Computed values

r2SCAN gives LaCrO3 (space group R-3c) (remark: not the ground state; without LO-TO splitting) a highest optical phonon frequency at Γ of 728 cm^-1. AM05 predicts that Ni2AuGa (space group Fm-3m, no. 225) (remark: without LO-TO splitting) has a highest optical phonon frequency at Γ of 219 cm^-1. PBEsol predicts that lithium niobate-type magnesium titanate (remark: without LO-TO splitting) has a highest optical phonon frequency at Γ of 780 cm^-1. When MgTiO3 (R-3) is measured, the highest zone-centre phonon is 714 cm⁻¹ (powder, 293 K, Raman spectroscopy). SevenNet-0 (machine-learned potential) predicts that hexagonal tungsten carbide (+2.4% strain applied along the [0001] axis) (remark: without LO-TO splitting) has a highest optical phonon frequency at Γ of 437 cm^-1. HSE06 predicts that Ag2In2Sb (space group P-3m1) (remark: without LO-TO splitting) has a highest optical phonon frequency at Γ of 115 cm^-1. HSEsol gives Ba2MoCuN (space group P4/mmm, no. 123) (remark: doubtful; without LO-TO splitting) a highest optical phonon frequency at Γ of 490 cm^-1. rVV10 gives TaWSe2Te2 (space group P3m1, no. 156) (remark: without LO-TO splitting) a highest optical phonon frequency at Γ of 255 cm^-1. GAM predicts that Cu3Au-type VPt3 (+3% strain applied along the [001] axis) (remark: without LO-TO splitting) has a highest optical phonon frequency at Γ of 206 cm^-1.